Computed values

crystal  space group  system  experiment  method  remark  result
ZrNb2N3  I4/mmm  on the lattice of TiNb2N3  -  PBE  -  electronic density of states near the Fermi level (within about 0.2 eV) 0.401 states/eV per atom
InGa<sub>2</sub>Bi<sub>3</sub>  P3m1  -  -  PBEsol  -  electronic density of states near the Fermi level (within about 0.2 eV) 0.140 states/eV per atom
gallium(III) arsenide  I4mm  at a pressure of 1.5 GPa  GaAs (sphalerite, F-43m) at ambient pressure: band gap = 1.43 eV (at Γ)  LDA (VWN)  -  theoretical band gap E<sub>g</sub> 0.00 eV
vacancy-ordered double perovskite cesium titanium(IV) chloride  -  at a pressure of 6 GPa  -  WC  -  theoretical minimum direct band gap 2.127 eV
Ba<sub>2</sub>SnTiO<sub>6</sub>  P4/mmm  -  -  PBEsol  -  atomic volume 13.3 A^3/atom
cubic perovskite BaMoO<sub>3</sub>  Pm-3m  -  -  PET-MAD-S 1.6 (machine-learned potential)  -  aggregate compressional wave velocity V<sub>P</sub> 6.351 km/s; aggregate shear-wave velocity V<sub>S</sub> 3.560 km/s; Θ<sub>D</sub> (elastic) 499.3 K
SnSiC2  P-4m2  -1.5% biaxial strain in the (110) plane  -  MACE-MPA-0 (machine-learned potential)  -  E(ε) − E(0) 4.567 meV/atom; mean in-plane stress σ<sub>∥</sub> (positive = tensile) -3.708 GPa
CsPbSnCl5  Fmmm  -  -  MACE-MPA-0 (machine-learned potential)  -  atomic volume 33.4 A^3/atom
ordered GaSe<sub>0.5</sub>S<sub>0.5</sub>  R3m  -  -  LDA  doubtful  electron effective mass 0.35 m₀
ordered Cd<sub>0.25</sub>Zn<sub>0.75</sub>Te  Cm  -2.25% isotropic strain within the (001) plane  -  RPBE  -  atomic volume 31.4 A^3/atom
MnFeCo<sub>2</sub>Pt<sub>2</sub>Ni<sub>2</sub>  P4/mmm  -  -  MACE-MPA-0 (machine-learned potential)  -  E<sub>f</sub> -0.13 eV per atom
pyrophanite (manganese(II) titanate)  -  -  volume = 10.89 Å³/atom (diffraction)  MACE-MPA-0 (machine-learned potential)  -  atomic volume 11.4 A^3/atom
ordered Ga<sub>0.625</sub>Al<sub>0.375</sub>Te  P3m1  -  -  PBE+D3(BJ)  -  E<sub>f</sub> -0.30 eV per atom
ordered AlP<sub>0.5</sub>Sb<sub>0.5</sub>  P-4m2  -  -  PBEsol  -  elastic tensor component C<sub>33</sub> 99.26 GPa; elastic tensor component C<sub>44</sub> 44.84 GPa; Hill-averaged Poisson ratio 0.275; calculated Vickers hardness (empirical relation) 5.386 GPa; aggregate compressional wave velocity V<sub>P</sub> 5.736 km/s; aggregate shear-wave velocity V<sub>S</sub> 3.196 km/s
Cd<sub>3</sub>HgZn<sub>2</sub>Se<sub>6</sub>  Cm  lattice fixed to that of Cd<sub>3</sub>HgZn<sub>2</sub>S<sub>6</sub>  -  PBE  -  directionally averaged hole effective mass (harmonic mean) 0.179 m₀
ordered Sc<sub>0.8</sub>Ga<sub>0.2</sub>N  C2/m  -  -  PBEsol  -  electron effective mass 0.29 m₀
Ta3AlC2  P63/mmc  -1.5% biaxial strain in the (0001) plane  -  PET-OMAD-S (machine-learned potential)  -  E(ε) − E(0) 6.973 meV/atom; mean in-plane stress σ<sub>∥</sub> (positive = tensile) -5.986 GPa
Zr4LiAlC2  P-6m2  -  -  PET-OMat-S (machine-learned potential)  -  E<sub>f</sub> -0.53 eV per atom
Mn<sub>2</sub>FeNi<sub>9</sub>  Cmmm  -2% isotropic strain within the (001) plane  -  PBEsol  -  distance from nickel to the furthest atom in its first coordination sphere 2.494 Å; out-of-plane strain ε<sub>⊥</sub> for the (001) orientation 2.194 %
NbAl  P-6m2  -  -  PET-OMat-S (machine-learned potential)  -  atomic volume 17.5 A^3/atom
MnCoPt3Ni3  P-4m2  -1.5% biaxial strain in the (001) plane  -  PET-OMat-S (machine-learned potential)  -  E(ε) − E(0) 4.909 meV/atom; mean in-plane stress σ<sub>∥</sub> (positive = tensile) -4.107 GPa
rhombohedral antimony(III) selenide  -  -  Sb2Se3 (Pnma): volume = 26.92 Å³/atom (diffraction)  PBE+D3  -  atomic volume 27.4 A^3/atom
TaWSe<sub>4</sub>  P-6m2  -  -  LAK  -  theoretical band gap E<sub>g</sub> 0.00 eV
HfZrPdPtSi2  Pmc21  -0.8% biaxial strain in the (010) plane  -  PBEsol  -  atomic volume 15.7 A^3/atom
2H-carborundum  P6<sub>3</sub>mc  +2.4% [1-100] uniaxial strain  unstrained SiC (P63mc): volume = 10.34 Å³/atom (diffraction)  PBEsol  -  atomic volume 10.5 A^3/atom
t-hafnium dioxide  -  -0.8% [100] uniaxial strain  unstrained HfO2 (P21/c): volume = 11.53 Å³/atom (diffraction)  vdW-DF2  -  atomic volume 12.0 A^3/atom
RbLiTa2O6  Amm2  -3% biaxial strain in the (001) plane  -  PBE  -  unit cell dimension a 7.735 Å; unit-cell parameter b 5.507 Å; unit-cell parameter c 5.954 Å; ρ<sub>calc</sub> 7.206 g/cm³; mean distance to the closest neighbouring atom 1.991 Å; shortest Li nearest-neighbour distance 1.914 Å
Hg<sub>2</sub>AsI  R3m  -  -  PBE+D3(BJ)  -  lowest q = 0 optical phonon frequency ν<sub>opt</sub> (minus sign if imaginary) 17.13 cm-1
ZnGeO<sub>2</sub>  P4mm  -  -  rev-vdW-DF2  doubtful  directionally averaged hole effective mass (harmonic mean) 0.886 m₀
IrPd<sub>3</sub>GeSi<sub>3</sub>  Pm  -  -  SevenNet-0 (machine-learned potential)  -  atomic volume 15.2 A^3/atom
SbBiN<sub>2</sub>O  Cc  -  -  PBEsol  -  theoretical minimum direct band gap 0.700 eV
Ba2LaNbO6  C2/m  -1.2% biaxial strain in the (001) plane  -  r2SCAN  -  E(ε) − E(0) 2.551 meV/atom; mean in-plane stress σ<sub>∥</sub> (positive = tensile) -2.151 GPa